## cadmium carbodiimide in R-3m
r2SCAN results
volume: 13 A^3/atom
expt.: volume = 13.10 Å³/atom (diffraction)

## yttrium metaborate in P1
r2SCAN results
volume: 11 A^3/atom

## NbTeSe in P3m1
r2SCAN results
volume: 26 A^3/atom

## HgZn2(PO4)2 in P-1
r2SCAN results
volume: 15 A^3/atom

## MgTl in R-3m
r2SCAN results
volume: 24 A^3/atom
expt.: MgTl (Pm-3m): volume = 23.88 Å³/atom (diffraction)

## BaCa2F6 in Immm
HSE06 results
volume: 16 A^3/atom

## Ba2Cd in I4/mmm
r2SCAN results
volume: 47 A^3/atom
expt.: volume = 46.23 Å³/atom (diffraction)

## CuZnTeI in Pmm2
PBE results
volume: 29 A^3/atom

## SrZn2Ga2 in I4/mmm
r2SCAN results
volume: 20 A^3/atom

## elpasolite K2NaAlH6
HSE06+D3 results
volume: 12 A^3/atom

## NaZnN in P4/nmm
r2SCAN results
volume: 13 A^3/atom

## NaLiCd2 in P4/mmm
r2SCAN results
volume: 22 A^3/atom

## α-tellurium(IV) oxide in P41212
HSE06 results
volume: 15 A^3/atom
expt.: volume = 14.66 Å³/atom (diffraction)

## CaGeN2 in Pna21
r2SCAN results
volume: 14 A^3/atom

## YSnF in P4/nmm
PBEsol results
volume: 21 A^3/atom

## GdMgFeH6 in F-43m
r2SCAN results
volume: 8 A^3/atom

## PtBeZn in F-43m
r2SCAN results
volume: 15 A^3/atom

## InSnO3F in Amm2
r2SCAN+rVV10 results
volume: 13 A^3/atom

## Mg2BC in P63/mmc
r2SCAN+rVV10 results
volume: 11 A^3/atom

## NaAu3Te2 in R-3m
r2SCAN results
volume: 32 A^3/atom

## Mg5TlGa2 in I4/mcm
r2SCAN results
volume: 21 A^3/atom

## LaCd2 in P6/mmm
r2SCAN results
volume: 27 A^3/atom

## Li5Ru2Al4 in R-3m
PBE results
volume: 15 A^3/atom

## strontium monoxide in P63/mmc
r2SCAN results
volume: 17 A^3/atom
expt.: SrO (Fm-3m): volume = 17.19 Å³/atom (298 K, diffraction)

## NiTl in P6/mmm
LDA results
volume: 17 A^3/atom

## ThCr2Si2-type SrPd2Sb2
r2SCAN results
volume: 24 A^3/atom

## Tl4Hg3F4 in Pmm2
optB86b-vdW results
volume: 24 A^3/atom

## CaPaPt2P2 in P-3m1
PBEsol results
volume: 19 A^3/atom

## LaBeAlSi2 in P3m1
r2SCAN results
volume: 21 A^3/atom

## Li2Pd5Pb in P4/mmm
r2SCAN results
volume: 15 A^3/atom

## ferruccite (sodium borofluoride)
HSE06 results
volume: 12 A^3/atom
expt.: volume = 12.11 Å³/atom (diffraction)

## lithium borofluoride in I-42m
r2SCAN results
volume: 10 A^3/atom
expt.: LiBF4 (P3121): volume = 12.67 Å³/atom (200 K, diffraction)